DFT results

Task: estimate the LDA result for AgCuPS<sub>4</sub> (No. 82) (remark: without LO-TO splitting).
Answer: highest Γ-point phonon frequency 533 1/cm

Q: What does r²SCAN give for InAl<sub>3</sub>P<sub>3</sub>Sb (No. 156) (at the lattice parameters of InGa<sub>3</sub>P<sub>3</sub>Sb)?
A: The calculated band gap is 0.8 eV.

Task: estimate the r²SCAN result for Sc2FeCuCo4C2 (I4/mmm) (at 8 GPa).
Answer: (V − V<sub>0</sub>)/V<sub>0</sub> -3.394 %

Task: estimate the MACE-MPA-0 (machine-learned potential) result for Sb2GeO5 (Cmc21).
Answer: formation enthalpy -1.6 eV atom⁻¹

Q: What does rev-vdW-DF2 give for Ti5Te (C2/m) (on the lattice of Zr5Te)?
A: The electronic DOS in a window of about ±0.2 eV centered on the Fermi energy is 1.553 states/eV per atom.

Task: estimate the HSE06 result for InAl<sub>2</sub>N<sub>3</sub> (No. 44) ((001)-plane biaxial strain: +1.2%).
Answer: calculated lowest direct band-gap energy E<sub>dir</sub> 2.985 eV

Q: What does PET-MAD-S 1.6 (machine-learned potential) give for CsAgSiF<sub>6</sub> (No. 149)?
A: The bulk modulus is 29 GPa.

Q: What does r²SCAN+rVV10+SOC give for SrBi<sub>2</sub>S<sub>4</sub> (No. 166)?
A: The directionally averaged hole effective mass (harmonic mean) is 0.594 m0.

Q: What does r²SCAN give for LaInTe (No. 129)?
A: The formation enthalpy is -1.2 eV atom⁻¹.

Q: What does OFR2 give for In<sub>2</sub>GaAlP<sub>3</sub>Bi (No. 8)?
A: The formation enthalpy is -0.2 eV atom⁻¹.

Q: What does SevenNet-l3i5 (machine-learned potential) give for Zr<sub>4</sub>PdAu (No. 65)?
A: The isotropic shear modulus μ (Hill approximation) is 23.62 GPa, the VRH Young's modulus is 66.26 GPa, the VRH Poisson's ratio is 0.403, the v<sub>L</sub> (polycrystal) is 4.052 km/s, the polycrystalline shear wave velocity is 1.635 km/s and the elastic Debye temperature θ<sub>D</sub> is 200.0 K.

Task: estimate the LDA result for Ba<sub>2</sub>Ag<sub>2</sub>S<sub>2</sub>Se (No. 12) ((001)-plane biaxial strain: +3%).
Answer: volume 28 Å3/atom

Task: estimate the HSE03 result for ScHf4Cu (P4/mmm).
Answer: electronic DOS in a window of about ±0.2 eV centered on the Fermi energy 0.705 states/eV per atom

Task: estimate the HSE06 result for Cu2Pt3 (P-3m1).
Answer: calculated band gap 0.0 eV

Q: What does LAK give for rocksalt titanium mononitride ((111)-plane biaxial strain: +2.4%)?
A: The volume is 10 Å3/atom.
Experimentally, unstrained TiN (Fm-3m) has a volume of 9.51 Å³/atom (diffraction).

Task: estimate the PBEsol result for Pd9Al2Cd (P-3m1).
Answer: volume 15 Å3/atom

Task: estimate the r²SCAN result for Zn<sub>6</sub>Se<sub>2</sub>Te<sub>3</sub>S (No. 1).
Answer: v<sub>L</sub> (polycrystal) 4.223 km/s, polycrystalline shear wave velocity 2.293 km/s and elastic Debye temperature θ<sub>D</sub> 260.7 K

Q: What does PBEsol give for Ba<sub>2</sub>LaZrO<sub>6</sub> (No. 12) (-2.4% [010] uniaxial strain) (remark: without LO-TO splitting)?
A: The highest Γ-point phonon frequency is 680 1/cm.

Q: What does HSE06 give for Mg<sub>3</sub>ZnCd (No. 44)?
A: The calculated band gap is 0.0 eV.

Task: estimate the PBEsol result for RhNi<sub>2</sub>Al<sub>3</sub> (No. 123).
Answer: bulk modulus 185 GPa

Task: estimate the rVV10 result for HfSSe (No. 156) (biaxially strained by +2% in the (0001) plane, cell otherwise fixed) (remark: without LO-TO splitting).
Answer: highest Γ-point phonon frequency 295 1/cm

Q: What does PBEsol give for AlIn<sub>3</sub>PAsSb<sub>2</sub> (No. 8)?
A: The formation enthalpy is -0.1 eV atom⁻¹.

Q: What does PBEsol give for SrCuTeF (No. 129) (+1.2% [100] uniaxial strain) (remark: without LO-TO splitting)?
A: The highest Γ-point phonon frequency is 267 1/cm.

Q: What does LDA give for Ge<sub>2</sub>Bi<sub>2</sub>S<sub>5</sub> (No. 164)?
A: The formation enthalpy is -0.4 eV atom⁻¹.